Simulation summary

According to DSH, Tl2Al2Se3Te (space group No. 6) has a calculated E_gap of 1.4 eV. At the optB88-vdW level, NiPtO4 (space group P-3m1) (-1% uniaxial strain along [0001]) (remark: doubtful: the gap is so narrow that the bands may be inverted) shows a directionally averaged hole effective mass (harmonic mean) of 2.645 m_e. According to PET-OMAD-S (machine-learned potential), WMoO6 (space group P3m1) has an average volume per atom of 14 Å3/atom. According to r2SCAN, Mn4Co8Pb3Si (space group No. 166) has a DOS within ~0.4 eV of EF of 0.551 states/eV per atom, a spin polarization near the Fermi level of -0.47 % and a highest spin magnetic moment among all atomic sites of 3.575 μ_B. According to AM05, Sc4AgZn2In (space group R-3m) has a DOS within ~0.2 eV of EF of 0.889 states/eV per atom. According to r2SCAN+D3(BJ), TiTa2SnS8 (space group P2/m) has an average nearest-neighbor distance at the 6-coordinate Sn site of 2.552 Å. According to r2SCAN, ordered AgCl0.5I0.5 (space group No. 156) has a formation energy from the elements of -0.5 eV atom⁻¹. At the PBEsol level, CuTa3Nb2Ru6 (space group P4mm) shows an elastic stiffness constant C33 of 275.2 GPa, an elastic stiffness constant C44 of 83.74 GPa, a VRH Poisson's ratio of 0.369, a polycrystalline longitudinal elastic wave velocity vl of 5.154 km s⁻¹, a S-wave velocity of the polycrystalline material of 2.349 km s⁻¹ and a ΘD (elastic) of 319.2 K. At the WC level, NaLiSnTeO6 (space group No. 146) (remark: doubtful) shows a directionally averaged hole effective mass (harmonic mean) of 5.324 m_e. Experimentally, C12H8AgN5O3 (C2) at ambient pressure has a volume of 11.46 Å³/atom (293 K, diffraction). At the rVV10 level, C12H8AgN5O3 (space group No. 5) (at 3 gigapascals) shows an average volume per atom of 10 Å3/atom. According to LDA, cubic NO2 (space group Im-3) has an electron effective mass of 4.00 m_e. According to PBEsol, Fe4Co4N (space group No. 139) (shear strain of +2.4% between the [110] and [001] directions) has a magnetic moment of 1.7 μB/atom.